EAM (force field) run on hcp platinum finished: structural energy difference ΔE relative to the fcc phase = 3.00 meV/atom
PET-OMAD-S (machine-learned potential) run on W6PdZn [P4/mmm, #123] (remark: without LO-TO splitting) finished: top zone-centre optical mode = 225 1/cm
DFT (LDA) run on AlB3N3Sb [Pmm2] (remark: doubtful: it includes the strain energy of another functional's geometry) finished: formation energy per atom = -0.15 eV atom⁻¹
DFT-PBE run on LaGdO3 (lanthanum gadolinium oxide) [P3m1, #156], ε_biax = +1% in the (0001) plane finished: strain perpendicular to the (0001) plane = -1.157 %
PET-OMat-S (machine-learned potential) run on BiS3 [R3m, #160] (remark: doubtful: it relaxed to a cell whose proportions differ from the given one's by over 8%) finished: V/N = 28.1 Å^3/atom
EAM (force field) run on L10 NiCu [P4/mmm, #123], ε_biax = -2.4% in the (001) plane (remark: without LO-TO splitting) finished: top zone-centre optical mode = 278 1/cm
DFT (LDA) run on rocksalt tin monoselenide finished: V/N = 26.2 Å^3/atom; vs measured: volume = 27.27 Å³/atom (diffraction)
DFT-PBE run on CoNiCu [P3m1, #156], ε_[11-20] = -1.6%, uniaxial finished: D(E) averaged from about 0.2 eV below to about 0.2 eV above E_F = 1.111 states/eV per atom, average v_F = 2.928 10⁵ m/s, spin polarisation in the vicinity of the Fermi level = -69.01 %, largest atomic spin magnetic moment = 1.657 Bohr magnetons, energy relative to the unstrained structure = 2.176 meV/atom, σ_uniaxial (tensile > 0) = -3.868 GPa
DFT-PBE run on Bi2RuFeO6 [R3, #146], ε_biax = +1.2% in the (0001) plane (remark: not the ground state) finished: V/N = 12.9 Å^3/atom
PET-OMat-S (machine-learned potential) run on Co2PtNiAs2 [P-62m, #189] finished: single-crystal elastic constant C11 = 151.1 GPa, single-crystal elastic constant C12 = 248.5 GPa, single-crystal elastic constant C13 = 138.9 GPa, single-crystal elastic constant C33 = 158.1 GPa, single-crystal elastic constant C44 = -63.09 GPa
SevenNet-0 (machine-learned potential) run on Mg3Al2N4 [C2/c, #15], under biaxial strain of +3% in the (100) plane, other dimensions fixed finished: energy relative to the unstrained structure = 19.59 meV/atom, mean biaxial stress (tension positive) = 8.641 GPa
DFT-r2SCAN run on WSSe, two-dimensional (2D) nanosheet (remark: doubtful) finished: IP = 5.41 eV
PET-MAD-S 1.6 (machine-learned potential) run on GeSi2 [P-3m1, #164], ε_[1-100] = +2.4%, uniaxial finished: energy relative to the unstrained structure = 4.916 meV/atom, σ_uniaxial (tensile > 0) = 3.111 GPa
HSE06@PBE run on SnGe2Si3N8 [C2, #5] finished: calculated VBM–CBM gap = 3.79 eV
DFT-PBEsol run on CsInS3 [P2_1/c, #14] finished: CBM effective mass = 0.59 m_0
SevenNet-l3i5 (machine-learned potential) run on Pb3Hf2SnO9 [P4/mmm, #123] finished: V/N = 14.2 Å^3/atom
HSE06@PBE run on MgZnSn2O6 [Pm, #6], +1.5% strain along [010], no Poisson relaxation finished: calculated VBM–CBM gap = 2.05 eV
DFT-PBEsol run on K2PbSnO3 [C2, #5] finished: directionally averaged hole effective mass (harmonic mean) = 0.232 m_0
DFT-PBE run on PtNi3GeSi3 [Pm, #6], ε_[001] = -3%, uniaxial finished: calculated VBM–CBM gap = 0.00 eV
HSE06@PBE run on SnGeSb4S8 [Cm, #8], using the SnGeSb4Se8 cell parameters finished: calculated VBM–CBM gap = 1.08 eV
DFT-PBE run on YLuSi2O7 [C2] finished: CBM effective mass = 0.51 m_0
PET-MAD-S 1.6 (machine-learned potential) run on AlB4N5 [R3m, #160], ε_biax = -1% in the (10-10) plane finished: V/N = 6.6 Å^3/atom
DFT-PBE run on TbMnGe [Pnma] finished: V/N = 19.5 Å^3/atom
DFT (LDA) run on Al2AsSb [P3m1, #156] finished: formation energy per atom = -0.30 eV atom⁻¹
DFT-PBE run on SnZrSe4 [I-4, #82] finished: calculated lowest direct band-gap energy E_dir = 1.081 eV
EAM (force field) run on Cu2Co5Ni [P4/mmm, #123] finished: single-crystal elastic constant C44 = 99.16 GPa, Hill-averaged Poisson ratio = 0.322, polycrystalline longitudinal elastic wave velocity v_l = 5.287 km/s, polycrystalline transverse sound velocity = 2.708 km/s, elastic Debye temperature θ_D = 402.8 K
RPBE+SOC run on NbSSe, sheet, +1.5% uniaxial strain in its plane, at right angles to a shortest lattice vector finished: D(E) averaged from about 0.2 eV below to about 0.2 eV above E_F = 0.938 states/eV per atom
PET-OMAD-S (machine-learned potential) run on BiAlS3 [R3c, #161] finished: V/N = 21.0 Å^3/atom
DFT-PBEsol run on Mg3Cd2Zn3Se8 [Cmm2, #35] finished: CBM effective mass = 0.12 m_0
DFT-PBEsol run on HfWSi4 [P2/c] finished: calculated density = 9.059 g/cm3, mean nearest-neighbour (NN) spacing = 2.531 Å, lattice parameter a = 4.775 Å, cell parameter along the b axis = 8.705 Å, unit cell dimension c = 4.828 Å, ∠(a, c) of the conventional cell = 119.9 deg
PW91 run on Ca2RuNbO6 [P4/mmm, #123] (remark: doubtful) finished: spin polarisation in the vicinity of the Fermi level = -51.81 %
DFT-PBEsol run on KF (potassium fluoride) [Fm-3m, #225], under 10 GPa pressure (remark: doubtful) finished: directionally averaged hole effective mass (harmonic mean) = 2.436 m_0